| formula | space group | system | theory | remark | result | expt. |
|---|---|---|---|---|---|---|
| Sn2ZrTiO6 | P4/mmm | - | HSE | - | calculated minimum direct band gap 2.187 eV | - |
| Mg₅ZnO₆ | P3̄m1 | - | r²SCAN | - | hole conductivity effective mass (directional harmonic mean) 1.759 m_0 | - |
| AlB2-type HoB₂ | - | +2% biaxial (0001) strain at constant perpendicular cell length | GGA-PBE | - | mean nearest-neighbour distance 2.188 angstrom; minimum first-shell distance around B 1.922 angstrom; longest B–X distance (X = first-shell neighbor) 1.922 angstrom | - |
| theta-CuGa2 | P4/mmm | - | r²SCAN | - | average DOS within approximately ±0.2 eV of the Fermi level 0.250 states/eV per atom; average Fermi velocity 11.63 10⁵ m/s | - |
| MnFeNi₆ | P4/mmm | biaxially strained by -0.8% in the (001) plane | LDA | - | cell length a 3.426 angstrom; c lattice constant 13.96 angstrom; density ρ 9.389 g/cm³; mean nearest-neighbour distance 2.422 angstrom; minimum first-shell distance around Fe 2.422 angstrom; longest Fe–X distance (X = first-shell neighbor) 2.445 angstrom | - |
| NaAlTe2 | I4/mcm | +3% uniaxial strain along [100] | GGA-PBEsol | - | calculated minimum direct band gap 1.266 eV | - |
| cubic BaSnO₃ | Pm3̄m | +2.4% biaxial (110) strain at constant perpendicular cell length | PET-OMAD-S (machine-learned potential) | without LO-TO splitting | highest-frequency Γ mode without LO–TO splitting 557 cm-1 | BaSnO3 (cubic perovskite, Pm-3m): highest zone-centre phonon = 723 cm⁻¹ (single crystal, LO3 mode, flux-grown, far-IR spectroscopy) |
| BaAlGeH | P3m1 | -2.25% uniaxial strain parallel to [0001] | LDA | - | mean atomic volume 19.8 Å^3/atom | unstrained BaAlGeH (P3m1): volume = 21.32 Å³/atom (300 K, diffraction) |
| rhombohedral Al4C3 | R-3m | +1.5% biaxial strain in the (0001) plane | GGA-PBE | without LO-TO splitting | highest-frequency Γ mode without LO–TO splitting 848 cm-1 | unstrained Al4C3 (R-3m): highest zone-centre phonon = 864.4 cm⁻¹ (powder, Raman) |
| Cr4S3OBr4 | - | sheet | r²SCAN | doubtful | valence band maximum below the vacuum level 6.31 eV | - |
| HfZrN₂O | Cm | - | HSE06@PBE | - | calculated electronic band gap 3.06 eV | - |
| cubic Ag₂O | - | uniaxial strain ∥ [110]: +1.5%, transverse dimensions constant | GGA-PBEsol | - | softest optical mode frequency at q = 0 (negative if unstable) 43.71 cm-1 | - |
| CdZnGa₄O₈ | F4̄3m | +1.2% uniaxial strain parallel to [110] | GFN1-xTB (tight binding) | - | mean atomic volume 11.9 Å^3/atom | - |
| Sn₅S₂Se₃ | R3̄m | -1% uniaxial strain parallel to [100] | CHGNet 0.3.0 (machine-learned potential) | - | mean atomic volume 26.7 Å^3/atom | - |
| Ti₄NiP | P4/mcc | biaxially strained by -1.5% in the (100) plane | PET-OMat-S (machine-learned potential) | - | mean atomic volume 14.5 Å^3/atom | - |
| Cs₂NaSbCl₆ | P4/mmm | P4/mmm atomic arrangement with 33% mixed pairs | revPBE | doubtful: it includes the strain energy of another functional's geometry | ΔE vs. Fm3̄m order 55.37 meV/atom | - |
| AuIn₂ | Fm3̄m | - | SevenNet-0 (machine-learned potential) | - | polycrystalline longitudinal elastic wave velocity vl 2.480 km/s; transverse sound velocity vt of the polycrystalline aggregate 0.953 km/s; Debye temperature ΘD from the average sound velocity 110.1 K | Debye temperature = 187 K |
| Ga5P4As | R3m | - | AM05 | - | mean atomic volume 21.1 Å^3/atom | - |
| As₂SiWO₈ | Pm | - | HSE06@PBE | - | calculated minimum direct band gap 3.785 eV | - |
| NbSiC₂ | P6₃mc | - | LDA | - | softest optical mode frequency at q = 0 (negative if unstable) 67.55 cm-1 | - |
| La₂PbSnO₆ | R3̄ | - | GGA-PBE | - | calculated electronic band gap 2.59 eV | - |
| GeW2 | I4/mmm | - | SCAN | - | average DOS within approximately ±0.2 eV of the Fermi level 0.777 states/eV per atom; average Fermi velocity 4.557 10⁵ m/s | - |
| HfZrO₄ | Cmmm | +3% uniaxial strain parallel to [001] | LAK | - | mean atomic volume 13.0 Å^3/atom | - |
| Ge₅S₂Se₂Te | R3̄m | - | vdW-DF-cx | - | calculated electronic band gap 0.00 eV | - |